First-principles data

TaO$_2$ (#88), +4.5% shear strain between [110] and [001] by HSE06 => computed E$_{gap}$ 1.30 eV; vs lab value: TaO2 (P42/mnm): band gap 0.3 eV (film, spectroscopic ellipsometry)
ordered Cd$_{0.2}$Hg$_{0.6}$Mg$_{0.2}$Se (#160), at 1.5 GPa by PBE0-1/3 => computed E$_{gap}$ 1.66 eV
Ni5AuIn9 (P31m) by HSE12s => computed E$_{gap}$ 0.00 eV
Cs2KGaF6 (Fm-3m), +3% uniaxial strain along [001], other dimensions held by mBEEF => computed E$_{gap}$ 7.15 eV
Al$_6$Ti (#12) by HSE06 => computed E$_{gap}$ 0.00 eV
ordered WS$_{1.5}$Se$_{0.5}$ (#160) by r2SCAN+D3(BJ) => computed E$_{gap}$ 0.44 eV
B4P3Bi (I-42m) by r2SCAN => computed E$_{gap}$ 0.69 eV
NiCrHf$_2$ (#123), on the lattice of Hf2CrPt by r2SCAN+SOC => computed E$_{gap}$ 0.00 eV
TiSiC2 (R3m) by HSE06 => computed E$_{gap}$ 0.00 eV
C$_{14}$H$_{10}$N$_4$S$_4$ (#12), -1.2% uniaxial strain along [001] by HISS => computed E$_{gap}$ 0.00 eV
C10Cl4N4S4 (P21/c) by HSE06+D3(BJ) => computed E$_{gap}$ 2.43 eV
In$_2$Al$_3$AgSe$_8$ (#81) by GW (G0W0@HSE06) => computed E$_{gap}$ 2.09 eV
Pt$_2$MnSe$_6$ (#12), spins alternating (110) planes by HSE06 => computed E$_{gap}$ 0.00 eV
SnIr$_7$ (#225), +2.4% uniaxial strain along [110], other dimensions held by HSE12 => computed E$_{gap}$ 0.00 eV
BaPbNCl (Pmm2) by BEEF-vdW => computed E$_{gap}$ 0.00 eV
ordered CuGaS$_{0.5}$Te$_{1.5}$ (#1) by r2SCAN => computed E$_{gap}$ 0.77 eV
SnTiBa$_2$O$_6$ (#123) by PBE0 => computed E$_{gap}$ 4.09 eV
AuLiBr$_2$ (#166) by QSGW => computed E$_{gap}$ 5.78 eV
GaBi$_3$S$_3$Te$_3$ (#6), +2.4% biaxial strain in the (001) plane by evGW0@r2SCAN => computed E$_{gap}$ 1.15 eV
Zr$_2$Al$_2$BaO$_8$ (#147) by GW (G0W0@PBEsol) => computed E$_{gap}$ 6.04 eV
Al$_4$Co$_2$Sc$_3$ (#174), spins alternating (0001) planes by PBEsol+SOC => computed E$_{gap}$ 0.00 eV
ZrHgAg$_2$S$_2$Te$_2$ (#5) by PBEsol => computed E$_{gap}$ 0.31 eV
Sb4TeSe3Cl4 (P3m1) by TPSSh => computed E$_{gap}$ 1.64 eV
ordered Mg$_{0.5}$Zn$_{0.5}$MoAs$_2$ (#164) by HSE06 => computed E$_{gap}$ 0.00 eV